Simulation summary

- Mn5GeSi2 in Amm2, No. 38, B at an interstitial site (B_i): r²SCAN B binding energy (one added atom) 0.26 eV, relaxation volume of one B interstitial -0.6 Å³, total magnetic moment of the cell with one extra B atom relative to the pristine cell -2.46 Bohr magnetons
- SiTe in P-3m1, (0001) surface: r2SCAN+rVV10 work function 4.57 eV
- NaPb3Te4 in Cmmm, No. 65, (130) face: r2SCAN+rVV10 specific surface energy 0.41 J m-2
- orthorhombic perovskite cadmium hafnate: r²SCAN shear modulus 85 GPa, Young's modulus E 223 GPa
- Ba4Sn3O10 in Cmce, No. 64: r²SCAN density 6.37 g/cm3, formation energy with respect to competing phases 80 meV atom⁻¹, energy of cohesion 5.17 eV per atom
- Ba16Zn8OsW7O48 in Fm-3m, No. 225: r²SCAN shear modulus 62 GPa, Young's modulus E 162 GPa
- MgBeSe2 in Pna2_1, No. 33: HSE06 calculated VBM–CBM gap 4.12 eV
- Ca16Mg7CuBi16 in P1, No. 1: r2SCAN+rVV10 shear modulus 22 GPa, Young's modulus E 54 GPa
- SrGeO3 (strontium germanate) in P2_1/c, No. 14: HSE06 calculated minimum direct band gap 5.14 eV [experimental value: SrGeO3 (cubic perovskite, Pm-3m): smallest direct gap 3.5 eV]
- SrMg4Zn in Pmma, No. 51: r²SCAN density 2.71 g/cm3, formation energy with respect to competing phases 9 meV atom⁻¹, energy of cohesion 1.79 eV per atom, density of states at the Fermi energy 0.45 per eV per atom
- ScTi2N2 in P-3m1, No. 164: r2SCAN+rVV10 maximum on-site magnetic moment 0.28 Bohr magnetons, volume magnetization μ0M 0.00 T, magnitude of the spin polarization at the Fermi level 0.00 %, energetic preference for ferromagnetism over the lowest-lying alternative ordering -7 meV per magnetic atom
- RhHf7O16 in P1, No. 1: HSE06 calculated VBM–CBM gap 2.10 eV
- PaSc3 in P-6m2: PBEsol shear modulus 39 GPa, Young's modulus E 98 GPa
- V4Ge2C in P-62m, No. 189, (11-20) face: r²SCAN (remark: on the VGe side of (11−20), with the saddle 1.00 eV below the gas) r2SCAN E_act for surface dissociation of H2O (gas-phase initial state) 0.00 eV
- Bi2O2Te (bismuth oxytelluride) in I4/mmm, No. 139, species: O2: r²SCAN decomposition energy per O2 released 4.30 eV per molecule, weight fraction released as O2 in the first step 5.5 %
- Sr7Cu8CoO16 in Cm, No. 8: r2SCAN+U formation enthalpy -1.82 eV per atom